Computed values

| Crystal | Symmetry | Case | Theory | Average volume per atom [Å³ per atom] | lab value |
|---|---|---|---|---|---|
| CdSc$_2$S$_4$ | I$\bar{4}$, tetragonal | - | PBE | 27.5 | - |
| RhCu | Pm$\bar{3}$m, cubic | - | PET-OMat-S (machine-learned potential) | 13.1 | - |
| Cu2GeSe3 | Cc | - | PBEsol | 21.3 | volume = 21.48 Å³/atom (293 K, diffraction) |
| BaPd$_2$Sb$_2$ | P4/mmm, tetragonal | - | PET-OMat-S (machine-learned potential) | 25.9 | - |
| Hg$_5$Se$_2$Te$_3$ | R3m, rhombohedral | biaxially strained by +2% in the (001) plane | r2SCAN | 33.9 | - |
| Sn$_4$C$_3$Ge | P$\bar{4}$m2, tetragonal | - | PBE+D3(BJ) | 19.0 | - |
| MgSnBi₂ | R3m, rhombohedral | - | PBEsol | 30.7 | - |
| Zn4HfSnO8 | P2/m | - | PBEsol | 11.6 | - |
| cadmium sulphide | R3m, rhombohedral | - | PBE+D3(BJ) | 25.3 | CdS (F-43m): volume = 24.81 Å³/atom (diffraction) |
| AlB$_2$N$_3$ | Fmm2, orthorhombic | - | rev-vdW-DF2 | 10.1 | - |
| chalcopyrite CuGaSe2 | I-42d | +0.5% uniaxial strain along [001] | PBE+D3(BJ) | 21.8 | unstrained CuGaSe2 (I-42d): volume = 21.76 Å³/atom (293 K, diffraction) |
| NbWO$_4$ | Cmmm, orthorhombic | [001] axis strained uniaxially by +0.75% | PBE | 11.7 | - |